Computed values

Calculations on ordered SrTi0.5Zr0.5O3 [P4/mmm] with GGA-PBEsol yield a formation energy of -3.3 eV per atom.
Calculations on Ag2TaSbO6 [R-3] with SevenNet-l3i5 (machine-learned potential) yield a formation energy of -1.5 eV per atom.
Calculations on GeSb2Se2Te2 [Imm2] with GGA-PBE (remark: doubtful: it includes the strain energy of another functional's geometry) yield a formation energy of -0.1 eV per atom.
Calculations on ordered CuAlS1.5Se0.5 [C2] with MS2 (remark: doubtful: it includes the strain energy of another functional's geometry) yield a formation energy of -0.8 eV per atom.
Calculations on Y2AlBN4 [Pm] with GGA-PBE (remark: doubtful: it includes the strain energy of another functional's geometry) yield a formation energy of -1.1 eV per atom.
Calculations on ordered Rb0.5Na0.5O4I [R-3m] with revPBE+D3(BJ) yield a formation energy of -0.4 eV per atom.
With LDA, we obtain for AlBP2 [P3m1] (remark: doubtful: it includes the strain energy of another functional's geometry) a formation energy of 0.0 eV per atom.
With TPSS, we obtain for HfWTi2O8 [C222] (remark: doubtful: it includes the strain energy of another functional's geometry) a formation energy of -2.8 eV per atom.
With PBE+U, we obtain for SrMn3V4O12 [C2/m] a formation energy of -2.5 eV per atom.
Calculations on Hg6S5Se [P3m1] with GGA-PBEsol yield a formation energy of -0.2 eV per atom.
With PET-OMat-S (machine-learned potential), we obtain for Si4CGe3 [Amm2] a formation energy of 0.2 eV per atom.
Calculations on Pd3Fe [I4/mmm] with vdW-DF (remark: doubtful: it includes the strain energy of another functional's geometry) yield a formation energy of -0.1 eV per atom. In the lab, Pd3Fe (Pm-3m) shows a formation enthalpy of -63.99 kJ/mol, or -0.1658 eV/atom (high-temperature direct synthesis calorimetry).
With revTPSS, we obtain for WVS4 [Cmmm] (remark: doubtful: it includes the strain energy of another functional's geometry) a formation energy of -0.5 eV per atom.
Calculations on Na2O [P63/mmc] with GGA-PBE yield a formation energy of -1.0 eV per atom. In experiments on Na2O (Fm-3m), the formation enthalpy is -99.45 kcal/mol (291 K).
Calculations on InI [F-43m] with GGA-PBE yield a formation energy of -0.5 eV per atom. In experiments on InI (Cmcm), the formation enthalpy is -0.6027 eV/atom (298 K).
Calculations on NaPb3 [Pm-3m] with MACE-MPA-0 (machine-learned potential) yield a formation energy of -0.1 eV per atom.